Crystal & Symmetry & Case & experimental value & Functional & Remark & Result \\
\hline
gas-phase reaction IrCp(CO)(PF3) → IrCp(PF3) + CO & - & - & - & a collision-limit estimate on ωB97M(2)//PBE0-D3(BJ) & not checked against measurements & log10 of an upper bound on the high-pressure rate constant in s⁻¹ (200 °C) -15.1; log10 of an upper bound on the high-pressure rate constant in s⁻¹ (300 °C) -9.3; log10 of an upper bound on the high-pressure rate constant in s⁻¹ (400 °C) -5.1 \\
amorphous Al₂O₃ surface bearing 7.2 OH groups per nm² & - & reaction Mo(C6H6)2 → Mo(C6H6)* + C6H6 at a full inhibitor layer of bis(dimethylamino)dimethylsilane (bound by SiMe2(NMe2)2 + H* → SiC4H12N* + C2H7N; 1.8 per nm²), less one molecule per cell,, supercell area of 1.11 nm² & - & optB88-vdW//r²SCAN+rVV10 & not checked against measurements; from a constrained structure, not a true saddle; one patch of a glass that a learned potential made; the slab has a lower form; the true top may be higher & activation barrier (from the adsorbed state) 1.01 eV \\
the aqueous reaction H3PO4 + GaCl2(PH2)(H2O) → P(O)(OH)2(OGaCl2(H2O)) + PH3 & - & undissociated molecules at 1 mol/L in pure water, no explicit solvent & - & DLPNO-CCSD(T)/CBS//B3LYP-D4 plus ωB97M-V/SMD solvation & checked against only a few measurements & Gibbs energy of reaction at 25 °C -38.2 kJ/mol \\
clean C54-TiSi₂(001) slab & - & B atom (bonded to 3 Cl, and to Si of the surface) of intact adsorbed BCl3, coverage = 0.64/nm2 & - & r²SCAN on r²SCAN+rVV10 geometries & the thin slab distorts; the surface is metastable, as it has a lower form & Bader charge of B (ground state) 0.84 e; Bader charge of B (with the core hole, counting its charge) -0.14 e; adsorbate's gain of Bader electrons with the core hole (which overstates the charge transfer) 0.73 \\
a single Cu adatom on two layers of pseudomorphic Mo on W(110) & - & - & - & PBEsol & the same calculation in r2SCAN+rVV10 missed its lab check on metal adatoms; the added element's arrangement is assumed & adsorption energy from the free atom (negative if bound) -3.683 eV \\
amorphous multicomponent oxide with In, Ga and Zn cations in a mole ratio of 1:1:2 & - & O atom (bonded to 1 In and 3 Zn; 3.31 Å from the defect) at interstitial H (charge +1; as a hydroxyl; nearest metals In at 2.5 Å, Zn at 2.5 Å, In at 2.7 Å, In at 2.7 Å and Zn at 2.7 Å) & - & r2SCAN & such values missed their lab check; a learned potential made the glass & quadrupole coupling C_Q of ¹⁷O 2.35 MHz; field-gradient asymmetry η 0.41 \\
low-density amorphous structure of InGaZnO₄ at 5.53 grams per cubic centimetre & - & Ga atom (bonded to 4 O; 3.62 Å from the defect) at interstitial H (charge -1; as H on metal; nearest metals Zn at 1.6 Å, Zn at 1.7 Å, In at 3.2 Å, In at 3.4 Å and Zn at 3.4 Å) & - & HSE06 on r²SCAN geometries & such values missed their lab check; a learned potential made the glass; usually not the lowest form at this charge & quadrupole coupling C_Q of ⁷¹Ga 21.3 MHz \\
Al adatom on freestanding monolayer 1T-HfS₂ & - & - & - & HSE06 & a shallow level, mostly set by the cell's size; depends on the cell's size; such values missed their lab check & transition level above valence band (+1/0) 1.90 eV; transition level below conduction band (+1/0) 0.29 eV; transition level relative to the vacuum level (+1/0) -5.16 eV \\
interstitial H near the interface of Al2O3 on As-terminated In0.5Ga0.5As(001) & - & 1.6 Å into the In0.5Ga0.5As from interface 2, the lower As-terminated (001) face of In0.5Ga0.5As against Al2O3, bonded to 1 As at charge +1, bonded to 1 As at charge -1, Fermi level at the VBM of In0.5Ga0.5As, against H2 molecules & - & HSE06 & one site in one model; not converged with the cell's size; not checked against measurements & formation energy (charge -1) 0.91 eV \\
gaseous MoCl(NCMe)2 & - & name: bis(acetonitrile)chloromolybdenum & - & r²SCAN-D4//ωB97X-D3(BJ) & not checked against measurements & vertical ionization energy 6.38 eV; adiabatic ionization energy 5.11 eV; adiabatic electron affinity (the anion is rearranged) 2.51 eV; anion vertical detachment energy (the anion is rearranged) 2.11 eV \\
ordered inverse spinel Zn₂SnO₄ & P4₁22 & Ca_Sn defect & - & HSE06 & a charge may not be stable; the carriers may be the host's own; the host's gap may be too narrow & transition level above valence band (+2/+1) 0.15 eV; transition level below conduction band (+2/+1) 3.18 eV \\
O⁻ + AsO(OH)⁺ ion-pair channel of gas-phase AsO₂(OH) under electron impact & - & - & - & ωB97M-V//ωB97X-D3(BJ) & not checked against measurements; unsure, as CCSD(T) disagrees & thermochemical threshold energy at 0 K 11.72 eV \\
the gas-phase dissociative electron attachment e⁻ + GeH3(NiPr2) → GeH2(NiPr2)⁻ + H & - & - & - & B2GP-PLYP-D3(BJ)//ωB97X-D3(BJ) & not checked against measurements & thermochemical threshold energy at 0 K 1.85 eV \\
hydroxylated monoclinic HfO2(-111), with 2.3 terminal OH and 2.3 bridging OH per nm² & - & surface O atom (bonded to 3 Hf, and to Si of the adsorbate; 1.3 Å below the adsorbate-free surface's top heavy atom) beside the adsorbed product of the step O-H* + Si(nPr)(OMe)3 → O-Si(nPr)(OMe)2* + MeOH, coverage 0.76 per nm² & - & r²SCAN+rVV10 & the product may have lower forms & shortest bond length O-Hf 2.21 Å; longest bond length O-Hf 2.26 Å; bond length O-Si (to the adsorbate) 1.86 Å \\
Al₃Sc(111)/SiO₂(0001) coincidence interface (α-quartz, O-terminated), Mn on Al site & - & solute coverage 1 atom per 0.87 nm², 3:4 coincidence cell, 30° rotation, SiO₂ strained 1.7% and 1.7% & - & r2SCAN & not checked against measurements; an idealized interface, with no sites tried inside the SiO2; the partner has distorted; a lower structure may exist & segregation energy from a substitutional site in bulk Al3Sc (negative if bound) (most stable site) -0.19 eV \\
Cu(111) (clean surface) & - & ordered monolayer of the phosphonic acid C8H19O3P (R-PO(OH)2 → RPO3* + H2, R = octyl), packing density 3.64 molecules/nm², 1 per supercell & - & rev-vdW-DF2 & this kind of calculation missed its lab check; such tilts were far too large & tilt of the tails from the surface normal 48 degrees \\
MoPt & Pmma & lattice constants ordered as b < a < c & a = 4.475, b = 2.729, c = 4.914 Å (on the paper's own axes) & RPBE & - & lattice constant a 4.521 Å; lattice constant b 2.764 Å; lattice constant c 4.994 Å \\
aqueous oxidation of the Si-Sb bond of SiH2(OH)-SbH2 (a cluster model of antimony-doped silicon) by peracetic acid & - & explicit solvation by 3 extra waters, 1 molar etchant, oxidation in more than one elementary step & - & ωB97M-V/SMD//B3LYP-D4 & this method missed its lab check & electronic energy of the reactant complex relative to the separated reactants -34.3 kJ/mol; electronic energy of the first transition state relative to the separated reactants (Sb-O forms and O-O breaks) 41.7 kJ/mol; electronic energy of the first intermediate relative to the separated reactants (with the bond whole after the oxidant has split) -286.5 kJ/mol; electronic energy of the second transition state relative to the separated reactants (H transfer) -275.4 kJ/mol; electronic energy of the second intermediate relative to the separated reactants (with the bond whole after the oxidant has split) -291.7 kJ/mol; electronic energy of the third transition state relative to the separated reactants (Si-O forms and Si-Sb breaks) -230.6 kJ/mol \\
hydroxylated MgO(111), with 13.1 bridging OH per nm² & - & reaction O-H* + InMe3 → O-InMe2* + CH4 (first ligand exchange), simulation cell of area 0.91 nm² & - & HSE06-D3(BJ)//r²SCAN+rVV10 & not checked against measurements & adsorption energy before reaction (negative if bound) -1.34 eV; reaction energy (from the separated reactants to the separated products) -1.55 eV; reaction energy (from the separated reactants to the adsorbed products, before desorption) -1.76 eV; desorption energy of the gaseous product 0.21 eV \\
amorphous MoO₃ with 4.1 × 10¹⁴ OH/cm² (model of Mo native oxide) & - & tetrakis(dimethylamido)hafnium adsorbed on a full inhibitor layer of aniline (bound by aniline + OH* → C6H6N* + H2O; 2.7 per nm²), less one molecule per cell,, supercell area of 1.46 nm² & - & transition-state theory on rev-vdW-DF2//r²SCAN+rVV10 & not checked against measurements; one patch of a glass that a learned potential made; with estimated vibrations & Arrhenius activation energy of molecular desorption (250 °C) 1.35 eV; log10 of the rate constant of molecular desorption in s⁻¹ (150 °C) 4.4; log10 of the rate constant of molecular desorption in s⁻¹ (250 °C) 7.5; log10 of the rate constant of molecular desorption in s⁻¹ (350 °C) 9.5 \\
clean CaO(100) & - & reaction Ca* + Hhfac(g) → Ca(hfac)* + H* (on O) at a top Ca atom (originally bonded to 5 O), cell area 1.37 nm² & - & rev-vdW-DF2//r²SCAN+rVV10 & not checked against measurements & reaction energy of the ligand's uptake -2.68 eV \\
initially bare monoclinic ZrO2(-111), after adsorbing 5.3 HBr per nm² & - & 1.33 nm² cell & - & r²SCAN+rVV10 & a rebuilt layer, which a real surface needn't reach & mean Bader charge before the modification (surface Zr bonded to 1 Br of the added atoms) 2.65 e; mean Bader charge after the modification (surface Zr bonded to 1 Br of the added atoms) 2.63 e; mean length of the intact back bonds to O before the modification (surface Zr bonded to 1 Br of the added atoms) 2.162 Å; mean length of the intact back bonds to O after the modification (surface Zr bonded to 1 Br of the added atoms) 2.145 Å \\
bare Mo(110) versus amorphous SiO2 with 4.1 OH per nm² & - & initial uptake of Mo(CO)6 after the inhibitor benzotriazole (100 Pa; a full layer wherever it stays), precursor at 10 Pa & - & transition-state theory on r²SCAN+rVV10 (no better than guessing on published processes) & this method missed its lab check on sticking probabilities; first steps on ideal surfaces, not a film's selectivity; one patch of a glass that a learned potential made; the slab has a lower form; this approach missed its lab check on selectivity; uptake on Mo(110) is rough; uptake on SiO2 may be too low & log10 of the uptake rate on Mo(110) over that on SiO2 (150 °C) 9.9; log10 of the uptake rate on Mo(110) over that on SiO2 (250 °C) 11.5 \\
bare (0001) face of ruthenium & - & reaction AlMe3 → C3H8Al* + H* (by C-H scission; AlMe3 = trimethylaluminium) at a full inhibitor layer of (dimethylamino)trimethylsilane (bound by SiMe3(NMe2) → SiC5H14N* + ½ H2; 1.9 per nm²), in-plane cell area 1.57 nm², pressure of the gas 10 Pa & - & transition-state theory on rev-vdW-DF2//r²SCAN+rVV10 & not checked against measurements; from a constrained structure, not a true saddle; the inhibitors move aside, over an unknown barrier; the top may be a constrained point on the way into the layer; with estimated vibrations & log10 of the rate constant of the reaction from the adsorbed state in s⁻¹ (250 °C) 6.7 \\